Simulation summary

At the HSE06, on the structure from r2SCAN+U, of the electrons alone, at long wavelengths level, BiVO3 (P2_1/c) shows an index of refraction (n) of 2.555 and a linear birefringence of 0.051.
According to r2SCAN+rVV10, Rb2TlP7 (P1) has a K0 of 16 GPa.
According to HSE06 hybrid DFT, LaGdO3 (lanthanum gadolinium oxide) (Pna2_1) has a computed lowest direct bandgap of 5.91 eV and a computed Eg^SOC of 5.88 eV.
At the r2SCAN+rVV10 level, In2TiS5 (P-1) shows a net magnetic moment μ of 0.00 μB/atom.
At the r2SCAN meta-GGA level, Ti2Nb2In (P4/nmm) shows a net magnetic moment μ of 0.00 μB/atom.
According to r2SCAN+rVV10, the (11-1) facet of La2In2BiSb3 (Pm) has a surface energy σ of 0.79 J m-2.
According to r2SCAN meta-GGA, ZnSn2Cl6 (P1) has a rigidity modulus of 5 GPa and an elastic modulus (E) of 12 GPa.
At the HSE06 hybrid DFT level, TeO2 (tellurium dioxide) (I4_1/amd) shows a computed lowest direct bandgap of 1.36 eV, a density ρ of 5.51 g cm⁻³ and a formation energy ΔEcp relative to the most competing phases of 423 meV/atom. In experiments on TeO2 (alpha-TeO2 (paratellurite), P41212), the smallest direct gap is 3.79 eV (powder, diffuse reflectance spectroscopy). In experiments on TeO2 (α (paratellurite), P41212), the density is 6 g/cm³ (single crystal).
At the r2SCAN, from the optical spectrum level, CaBiTiNbO6 (R3) shows a Drude plasma frequency of 2.27 eV.
According to r2SCANh, Mg3Si5As6 (R3) has a ΔHf of -0.34 eV/atom.
At the r2SCAN meta-GGA level, PbSi2O6 (P-31m) shows a density ρ of 6.83 g cm⁻³, a formation energy ΔEcp relative to the most competing phases of 66 meV/atom and a cohesive energy of the solid of 5.51 eV/atom.
According to r2SCAN+rVV10 with the gap of HSE06, with independent particles, SrBi2O4 (Pbam) has a k_film(193 nm) of 1.18 and an optical constant n of the film at a wavelength of 193 nm of 2.19.
At the r2SCAN, for the best-conducting or the mean polarisation level, Sr2RhCd (P21/m) shows a lowest plasmon energy for the electric field along the most conductive direction or averaged over directions of 5.61 eV.
At the r2SCAN meta-GGA level, ordered Sr0.5Ca0.5O (R-3m) (temperature: 300, grain: 20) shows a phonon thermal conductivity κph in the direction where it is highest, from the Boltzmann equation with r2SCAN at 300 K of 8.60 W/(m·K), an average lattice thermal conductivity κL at 300 K without isotope scattering (Boltzmann transport equation, r2SCAN) of 8.57 W/(m·K), a Γ_4ph/Γ_total of heat-carrying phonons at 300 K (r2SCAN, BTE) of 6.9 %, a phonon mean free path at 50% cumulative lattice thermal conductivity at 300 K (BTE, r2SCAN) of 32.5 nm, a lattice contribution to the thermal conductivity along a at 300 K (Boltzmann transport, r2SCAN functional) of 8.60 W/(m·K) and a lattice thermal conductivity along the b axis at 300 K (BTE, r2SCAN) of 8.60 W/(m·K).
At the r2SCAN meta-GGA level, Na2HoF5 (C222) (remark: 4f moments left out) shows a net magnetic moment μ of 0.00 μB/atom.
According to r2SCAN meta-GGA, SiC (silicon carbide) (Pbam) has a ΔHf of -0.24 eV/atom. As measured, SiC (phase not stated) has a formation enthalpy of -65.3 kJ/mol, or -0.338 eV/atom (298 K).